r²SCAN predicts that α-bismuth(III) oxide has a calculated band gap of 2.76 eV. When Bi2O3 (P21/c) is measured, the band gap is 2.8 eV (α, monoclinic).
r²SCAN predicts that LiPt$_{3}$Be$_{2}$ (P4/mmm) has a bulk elastic modulus of 178 GPa.
Meep, on r²SCAN predicts that Bi (Im-3m) has a wire-grid polarisation extinction ratio for 248 nm light of 13.3 dB and a pass-axis transmittance of the wire grid at 248 nm of 46 %.
r²SCAN gives hocartite (Ag$_{2}$FeSnS$_{4}$) an atomic volume of 22.9 Å³/atom. Experimentally, it has a volume of 22.57 Å³/atom (diffraction).
r²SCAN with independent particles and G0W0's gap, at long wavelengths predicts that ordered GaSb$_{0.125}$As$_{0.875}$ (F$\bar{4}$3m) has a static birefringence Δn (IPA) of 0.000 and a static refractive index in the independent-particle approximation of 3.34.
r²SCAN+rVV10 predicts that MgCu2-type lanthanum dialuminide has a shear modulus of elasticity of 49 GPa and a modulus of elasticity of 120 GPa.
r²SCAN+D4 with independent particles and HSE06's gap predicts that germanium telluride (Pnma) (gap: HSE06, wavelength: 589, thickness: 500) has a difference in optical absorption threshold between polarizations of 0.09 eV, an abs. coeff. (589 nm) of 24.34 per μm, a maximum theoretical power conversion efficiency (PCE) of a solar absorber layer 500 nm thick of 13.6 % and an ε$_{∞}$ (IPA) of 16.18. In experiments on GeTe (R3m), the electronic permittivity is 36 (295 K).
r²SCAN gives Na$_{4}$Au$_{3}$Ga (I4/mcm) a spin polarization of the current (negative for minority spin) of 0.00 %, a lowest plasma frequency ω$_{p}$ along any direction of 2.56 eV, a max. eigenvalue of the ω$_{p}$ tensor of 4.48 eV, a resistivity–mean free path product of 30.4 10⁻¹⁶ Ω m², a ρλ along the best axis of 19.0 10⁻¹⁶ Ω m² and a ρ × λ (worst-case axis) of 43.2 10⁻¹⁶ Ω m².
Boltzmann equation in r²SCAN gives Ga$_{2}$GeSe (I$\bar{4}$2d) a lattice thermal conductivity anisotropy ratio κ$_{max}$/κ$_{min}$ at 300 K (BTE, r2SCAN) of 1.03, a worst-direction phonon thermal conductivity k$_{ph}$ at 300 K (Boltzmann transport, r2SCAN) of 9.62 W/m·K, a mean relative phonon linewidth at 300 K (r2SCAN) of 1.2 % and an orientation-averaged phonon thermal conductivity at 300 K from r²SCAN Boltzmann transport calculations of 9.82 W/m·K.
r²SCAN gives Zn$_{3}$In$_{2}$Te$_{6}$ (R3) a density ρ of 5.58 g/cc, a signed distance to the hull of all other phases (positive above) of 18 meV/atom and a cohesive energy per atom of 2.58 eV per atom.
strained cells' stresses (r²SCAN+rVV10) predicts that Y$_{2}$TeS$_{2}$ (Immm) has a longitudinal elastic modulus (AMSET input) of 85 GPa.
r²SCAN+DMFT at 600 K with a fixed double counting, paramagnetic, with an assumed rate for phonons predicts that Fe$_{8}$Al$_{2}$Si (C2/m) has a ρ(T = 600 K) calculated within DMFT of 155 micro-ohm cm and a S(600 K) from paramagnetic DMFT of -10 μV/K.
r²SCAN predicts that ScMo$_{2}$O$_{6}$ (P4$_{2}$/mnm) has a formation enthalpy of -2.56 eV per atom.
r²SCAN predicts that the (01$\bar{1}$2) face of Fe$_{3}$Co$_{4}$Ge$_{2}$ (P$\bar{3}$m1) has an electron work function of 4.36 eV.
strained cells' stresses (r²SCAN) predicts that ZrSnO$_{4}$ (Cmmm) has a longitudinal elastic modulus (AMSET input) of 340 GPa.
r²SCAN gives Lu3Os3Ga8Sb (Pm-3m) an atomic volume of 17.2 Å³/atom.
r²SCAN gives the (041) surface of Zr2Be2Tl (Cmmm) a surface energy of 1.89 J/m2.
r²SCAN+rVV10 predicts that BaMg2P2 (P-3m1) has a density ρ of 3.31 g/cc, a signed distance to the hull of all other phases (positive above) of -120 meV/atom and a cohesive energy per atom of 3.73 eV per atom.
r²SCAN+rVV10 predicts that TaW2 (Fmmm) has a net spin moment of 0.00 Bohr magnetons per atom.
HSE06 gives β-bismuth tantalate a calculated lowest direct bandgap of 4.17 eV and a calculated fundamental gap including spin–orbit effects of 3.78 eV. Experiment gives BiTaO4 (P-1) a band gap of 3.06 eV (powder, UV-vis diffuse reflectance).
r²SCAN+U gives CaAg$_{2}$O$_{4}$ (I4$_{1}$/a) a density ρ of 5.99 g/cc and a signed distance to the hull of all other phases (positive above) of -82 meV/atom.
an independent-particle absorption spectrum (r²SCAN+rVV10, shifted to G0W0's gap) gives rock-salt magnesium sulfide (Fm$\bar{3}$m) (remark: by direct transitions alone, 0.96 eV above the indirect gap) an E(α = 1 μm⁻¹) of 5.74 eV.
HSE06+D3 predicts that HgSb$_{4}$Te$_{7}$ (P$\bar{3}$m1) has a density ρ of 7.38 g/cc and a signed distance to the hull of all other phases (positive above) of 16 meV/atom.
r²SCAN gives the (312) face of TiMo$_{7}$ (P4/mmm) a surface energy of 3.11 J/m2.
r²SCAN gives gittinsite (CaZrSi$_{2}$O$_{7}$) a net spin moment of 0.00 Bohr magnetons per atom.
r²SCAN predicts that Ti$_{3}$Zn$_{2}$Al$_{2}$ (Cmmm) has an atomic volume of 15.5 Å³/atom.
PET-MAD, in a cluster expansion on structures that the potential relaxed and DFT didn't predicts that Ba$_{2}$RhCu (P6$_{3}$/mmc) (pair: Cu Rh) has a disordering temperature from a cluster expansion fitted to a machine-learning potential of 260 K, a T for full site disorder (MLIP-based CE) of 430 K, a proportion of antisites at 1000 K predicted by a cluster expansion of machine learning interatomic potential energies of 49.2 % and an E$_{ord}$ (MLIP-CE) of 9 meV/atom.
isotropic Eliashberg theory in r²SCAN gives δ′-dititanium nitride (I4$_{1}$/amd) a superconducting transition temperature from isotropic Eliashberg theory of 0.0 K.
HSE06 gives ErZn$_{3}$P$_{3}$ (P6$_{3}$/mmc) a phonon thermal conductivity along a at 300 K from the BTE with HSE06 force constants of 4.90 W/m·K, a lattice thermal conductivity along the b axis at 300 K from the Boltzmann transport equation with HSE06 of 4.90 W/m·K, a phonon thermal conductivity along c at 300 K from Boltzmann transport calculations with the HSE06 hybrid functional of 1.09 W/m·K, a phonon mean free path at 50% cumulative lattice thermal conductivity at 300 K (BTE, HSE06) of 15.0 nm, a HSE06-BTE average κ$_{lat}$ at 300 K with no isotope scattering of 3.72 W/m·K and a relative contribution of four-phonon processes to the scattering of heat-carrying modes at 300 K, from the Boltzmann transport equation with HSE06 of 14.9 %.
derived from AMSET without the carriers' screening of phonons (r²SCAN's bands fitted to HSE06's, with spin-orbit coupling), and from the phonons' Boltzmann equation (r²SCAN+rVV10) predicts that Al$_{2}$SnTe (I$\bar{4}$2d) has a maximum p-type thermoelectric figure of merit at 900 K (κ$_{L}$ scaled from 300 K) of 0.59.
a calculation of effective masses (r²SCAN on HSE06's structure, without spin-orbit coupling) gives GaAl4Sb5 (Imm2) an energy separation to the next band at the valence band maximum of 0.01 eV.
HSE06 gives Ba2La2O5 (P21/c) an atomic volume of 18.1 Å³/atom.